First-principles data

formula	space group	system	functional	remark	result	lab value
TaF3Cl	Pm-3m	-	PET-OMat-S (machine-learned potential)	without LO-TO splitting	maximum zone-center phonon frequency (no LO-TO splitting) 372 cm-1	-
TiMnLaSi2	I-4m2	-	LDA	-	magnetic moment per atom 0.24 μB/atom	-
PbAuSeF	P4/nmm	with the lattice vectors of AgPbSeF	GGA-PBEsol	-	mean nearest-neighbor separation 2.666 angstrom; mean Au-site bond distance (CN = 8) 2.839 angstrom	-
NbZrCN	Pmma	(001) in-plane biaxial strain of +1%, no out-of-plane cell relaxation	r²SCAN	-	average DOS within approximately ±0.2 eV of the Fermi level 0.230 states/eV per atom; strain energy per atom 4.881 meV/atom; average in-plane stress (tensile positive) 6.800 GPa	-
delafossite CoPtO2	-	+3% [0001] uniaxial strain	AM05	-	average DOS within approximately ±0.2 eV of the Fermi level 0.299 states/eV per atom; average Fermi velocity 4.448 10⁵ m/s; strain energy per atom 14.98 meV/atom; uniaxial stress (tension positive) 15.06 GPa	-
SnAg2MgSe4	I-4	-	r2SCAN+SOC	-	E_form -0.59 eV atom⁻¹	-
SnHfZn2O6	R3	-	HSE06+BSE	-	BSE refractive index at 589 nm 2.053	-
Cd4HgS2Te3	R3m	-	PET-OMAD-S (machine-learned potential)	without LO-TO splitting	maximum zone-center phonon frequency (no LO-TO splitting) 274 cm-1	-
C15 Fe2Zr	-	-1% equibiaxial strain in (001)	EAM (force field)	-	strain energy per atom 2.962 meV/atom; average in-plane stress (tensile positive) -3.486 GPa	-
cadmium pyroniobate	C2/m	-	HSE	-	calculated smallest direct gap 4.900 eV	-
InAuPd	I4mm	-	r²SCAN	-	unit-cell edge length a 3.470 angstrom; unit cell dimension c 8.831 angstrom; ρ 13.06 g/cm³; mean nearest-neighbor separation 2.839 angstrom; minimum distance from Au to its nearest neighbors 2.884 angstrom; longest Au bond length in the first coordination shell 2.899 angstrom	-
NbTi3Li2O8	P4_332	-	GGA-PBEsol	-	compression modulus 134 GPa	-
HgZn3SSe3	Cm	-1.2% biaxial strain in the (001) plane	r²SCAN	-	unit-cell edge length a 13.26 angstrom; b 3.976 angstrom; unit cell dimension c 7.116 angstrom; ρ 5.966 g/cm³; mean nearest-neighbor separation 2.414 angstrom; minimum distance from Zn to its nearest neighbors 2.331 angstrom	-
In3AgIr2Y3	P-62m	at 4 gigapascals	HSE	-	average DOS within approximately ±0.2 eV of the Fermi level 0.470 states/eV per atom	-
BiSF	P4/nmm	-	MS-B86bl	-	calculated smallest direct gap 1.972 eV	-
CrRuCo4Al2	R-3m	-	GGA-PBEsol	-	magnetic moment per atom 0.92 μB/atom	-
C4H8N2O2Se	P-1	at 1.5 GPa	PET-OMat-S+D3(BJ) (machine-learned potential)	-	volume per atom 8.8 A^3/atom	-
HfBi2	Pnma	-	GGA-PBEsol	-	E_form -0.16 eV atom⁻¹	-
Bi-IV	Cmce	-	HSE	-	volume per atom 31.6 A^3/atom	Bi (R-3m): volume 35.07 Å³/atom (78 K, diffraction)
Au6MnHf	C2/m	-	HSE	-	calculated energy gap 0.00 eV	-
C10H8Cl2CuI2N2	P-1	+0.5% [100] uniaxial strain	r2SCAN+D3(BJ)	-	volume per atom 13.4 A^3/atom	unstrained C10H8Cl2CuI2N2 (P-1): volume 13.66 Å³/atom (120 K, diffraction)
aluminum vanadate	Cmcm	-	r²SCAN	-	volume per atom 10.8 A^3/atom	-
B6PBi3Sb2	P3m1	-	GAM	-	compression modulus 88 GPa	-
Ga2NAs	R3m	-0.8% equibiaxial strain in (0001)	LDA	-	volume per atom 16.2 A^3/atom	-
FePtF6	P-31c	-	r2SCAN+rVV10	-	magnetic moment per atom 0.50 μB/atom	-
Zr2CoGe	P21/m	+1% biaxial strain in the (010) plane	GGA-PBEsol	-	volume per atom 17.4 A^3/atom	-
IrNbBa2O6	Fm-3m	-	BLYP	-	modulus of rigidity (Hill average) 79.97 GPa; E_VRH 203.7 GPa; C11 275.6 GPa; C12 87.44 GPa; C44 71.72 GPa	-
AlScGa2O6	C2/m	with the lattice vectors of Lu2ScAlO6	SCAN	-	average electron effective mass 0.32 m0	-
ZnLaSi	P-6m2	-	MACE-MPA-0 (machine-learned potential)	-	C44 46.08 GPa; Hill-averaged Poisson ratio 0.202; polycrystalline longitudinal elastic wave velocity v_l 4.784 km/s; polycrystalline transverse sound velocity 2.925 km/s; Debye temperature from elastic constants 340.3 K	-
Mg2SeS	P-4m2	-	HSE	doubtful	hole effective mass m_h* harmonically averaged over directions 0.635 m0	-
β-cesium chloride	-	-	WC	-	calculated smallest direct gap 5.058 eV	CsCl (Pm-3m): band gap 8.3 eV
Zr2BiKO6	R3	-	optB88-vdW	-	volume per atom 14.5 A^3/atom	-